{"formula": "Rb₄CrPtF₁₂", "sg": "R3̄m", "xc": "DFT-PBEsol", "net spin moment [Bohr magnetons per atom]": 0.1}
{"formula": "perovskite YCrO₃", "case": "(100)-plane biaxial strain: +1%", "xc": "DFT-r2SCAN", "remark": "not the ground state", "net spin moment [Bohr magnetons per atom]": 0.6}
{"formula": "CrFe₃V₄O₁₆", "sg": "C2", "xc": "DFT-r2SCAN", "net spin moment [Bohr magnetons per atom]": 0.1}
{"formula": "Co₄Cu₃", "sg": "P3m1", "xc": "DFT-PBEsol", "net spin moment [Bohr magnetons per atom]": 0.9}
{"formula": "Fe₆CoPdNi₂", "sg": "P4mm", "xc": "DFT-PBEsol", "net spin moment [Bohr magnetons per atom]": 1.9}
{"formula": "MnS", "sg": "R3̄m", "case": "under uniaxial strain of +1.6% in the [0001] direction", "xc": "DFT-PBE", "net spin moment [Bohr magnetons per atom]": 0.0}
{"formula": "BaSrRu₂O₆", "sg": "Amm2", "xc": "DFT-PBE", "net spin moment [Bohr magnetons per atom]": 0.1}
{"formula": "Mn₃SnC", "sg": "Pm3̄m", "xc": "DFT-r2SCAN", "net spin moment [Bohr magnetons per atom]": 2.1, "experiment": "saturation moment per atom = 0.42 μB (perovskite, ferromagnetic, per Mn atom)"}
{"formula": "CoNiCuAl₃", "sg": "Pm", "case": "(010)-plane biaxial strain: -1.5%", "xc": "DFT-PBE", "net spin moment [Bohr magnetons per atom]": 0.1}
{"formula": "NiAsO₃", "sg": "R3c", "xc": "PW91", "remark": "not the ground state", "net spin moment [Bohr magnetons per atom]": 0.4}
{"formula": "Sr₄CoTaO₈", "sg": "Cmmm", "xc": "PBE+U", "net spin moment [Bohr magnetons per atom]": 0.0}
{"formula": "CoPd", "sg": "Cmmm", "xc": "DFT-PBEsol", "net spin moment [Bohr magnetons per atom]": 1.1, "experiment": "CoPd (Fm-3m): saturation moment per atom = 1.16 μB (extrapolated to 0 K and infinite field, magnetic induction)"}
{"formula": "ilmenite-type MnSnO3", "sg": "R-3", "case": "+1.5% biaxial strain in the (0001) plane", "xc": "DFT-PBE", "net spin moment [Bohr magnetons per atom]": 0.0}
{"formula": "ordered Co₂Si₀.₇₅Ge₀.₂₅", "sg": "Pm", "case": "(001)-plane biaxial strain: +0.5%", "xc": "DFT-PBE", "net spin moment [Bohr magnetons per atom]": 0.3}
{"formula": "Ca2MnSn2O7", "sg": "P-421m", "xc": "PBE+U", "net spin moment [Bohr magnetons per atom]": 0.0}
{"formula": "Cd₂CrO₄", "sg": "I4/mmm", "xc": "DFT-PBE", "net spin moment [Bohr magnetons per atom]": 0.3}
{"formula": "HfNb₂VO₈", "sg": "Cmmm", "case": "under uniaxial strain of +0.8% in the [001] direction", "xc": "DFT-r2SCAN", "net spin moment [Bohr magnetons per atom]": 0.2}
{"formula": "Fe₅Co₃", "sg": "C2/m", "xc": "DFT-PBEsol", "net spin moment [Bohr magnetons per atom]": 2.2}
{"formula": "Li₈NiO₅F", "sg": "P6₃", "xc": "PBE+U", "net spin moment [Bohr magnetons per atom]": 0.0}
{"formula": "AgMnFeF₆", "sg": "P321", "xc": "PBE+U", "net spin moment [Bohr magnetons per atom]": 0.0}
{"formula": "RuCoPdNi", "sg": "Pmmm", "case": "+1.5% biaxial strain in the (001) plane", "xc": "DFT-PBEsol", "net spin moment [Bohr magnetons per atom]": 1.1}
{"formula": "beta-Co", "case": "under uniaxial strain of -1% in the [110] direction", "xc": "PW91", "net spin moment [Bohr magnetons per atom]": 1.6, "experiment": "unstrained Co (fcc, Fm-3m): saturation moment per atom = 1.8 μB"}
{"formula": "BaPbFeBiO6", "sg": "F-43m", "case": "spins ferromagnetic", "xc": "DFT-PBEsol", "net spin moment [Bohr magnetons per atom]": 0.3}
{"formula": "Co₃TlN", "sg": "Pm3̄m", "xc": "DFT-PBEsol", "net spin moment [Bohr magnetons per atom]": 0.6}
{"formula": "rock-salt CrN", "xc": "SCAN", "remark": "not the ground state", "net spin moment [Bohr magnetons per atom]": 1.5}
{"formula": "Mn2PtGa", "sg": "Pmmm", "case": "+2% uniaxial strain along [010]", "xc": "TPSS", "net spin moment [Bohr magnetons per atom]": 0.0}
{"formula": "AgNi", "sg": "P4/mmm", "case": "under uniaxial strain of -2.4% in the [001] direction", "xc": "DFT-PBEsol", "net spin moment [Bohr magnetons per atom]": 0.1}
{"formula": "BaSr₂Cr₂O₆", "sg": "I4/mmm", "xc": "PBE+U", "net spin moment [Bohr magnetons per atom]": 0.5}
{"formula": "Pb2HfRuO6", "sg": "I4mm", "xc": "AM05", "net spin moment [Bohr magnetons per atom]": 0.2}
{"formula": "FeCoPdNi", "sg": "Pmmm", "xc": "PBE+D2", "net spin moment [Bohr magnetons per atom]": 1.4, "experiment": "Fe0.25Co0.25Ni0.25Pd0.25 (alloy, Fm-3m): saturation moment per atom = 1.458 μB (50 K, isothermal magnetization curve)"}
{"formula": "Ca₃Mn₂O₇", "sg": "Cmcm", "case": "under uniaxial strain of -3.6% in the [001] direction", "xc": "DFT-r2SCAN", "net spin moment [Bohr magnetons per atom]": 0.5}
{"formula": "MnSnSe3", "sg": "R3", "case": "+2% uniaxial strain along [0001], other dimensions held", "xc": "DFT-r2SCAN", "net spin moment [Bohr magnetons per atom]": 0.8}